Calculations on NaBiSn2O6 in Imm2 with DFT (LDA) yield a calculated electronic band gap of 2.3 eV.

With DFT (r2SCAN), we obtain for trigonal Mg2Hg2SeTe3 in P3m1 (in the unit cell of Cd2Hg2SeTe3) (remark: without LO-TO splitting) an ω_max(Γ) of 262 1/cm.

Calculations on LaZnPO in R-3m (-3% uniaxial strain along [11-20]) with hybrid DFT (HSE06) yield a volume per atom of 18 A^3/atom.

With hybrid DFT (HSE06), we obtain for hexagonal VCoGe in P63/mmc (under biaxial strain of -1.6% in the (0001) plane) a lowest optical phonon frequency at Γ (imaginary shown as negative) of -66.70 1/cm.

With DFT (LDA), we obtain for hexagonal RbGaGe in P63/mmc (remark: doubtful: the result may owe much to the strain of another method's geometry) a calculated electronic band gap of 0.0 eV.

With hybrid DFT (HSE06), we obtain for CuGa7 in Fm-3m (remark: without LO-TO splitting) an ω_max(Γ) of 180 1/cm.

With DFT-PBEsol, we obtain for tetragonal La2CuO2 in I4/mmm a N(E) within ~0.2 eV of EF of 0.412 states/eV per atom, a modulus of rigidity (Hill average) of 16.34 GPa, a Hill-averaged Young's modulus of 44.84 GPa, an elastic stiffness c11 of 118.5 GPa, an elastic stiffness c12 of 39.75 GPa and an elastic stiffness c13 of 31.98 GPa.

Calculations on orthorhombic Mo5Al in Cmmm (in the unit cell of Nb5Al) with DFT-PBEsol yield an intrinsic resistivity at 300 K of 52 μΩ-cm.

Calculations on tetragonal HfNb2VC4 in I4/mmm with PET-MAD-S 1.6 (machine-learned potential) yield a modulus of rigidity (Hill average) of 170.1 GPa, a Hill-averaged Young's modulus of 418.5 GPa, an elastic stiffness c11 of 576.8 GPa, an elastic stiffness c12 of 105.1 GPa, an elastic stiffness c13 of 90.26 GPa and an elastic stiffness c33 of 598.5 GPa.

Calculations on orthorhombic Zr2N in Pnnm with DFT-PBEsol yield a N(E) within ~0.4 eV of EF of 0.526 states/eV per atom.

Calculations on rhombohedral Mg2Zn3S2Te3 in R3m with PET-OMat-S (machine-learned potential) yield a bulk modulus K of 44 GPa.

Calculations on SnO2 in Cc with DFT-PBEsol (remark: without LO-TO splitting) yield an ω_max(Γ) of 842 1/cm. Experiment gives SnO2 (rutile, P42/mnm) a highest zone-centre phonon of 779.5 cm⁻¹ (powder, 80 K, Raman spectroscopy).